W3O6(P2O7) (Pnma): theory against experiment

Volume: calculated: r2SCAN+rVV10 13.59 Å³/atom | measured: 13.77 Å³/atom (diffraction)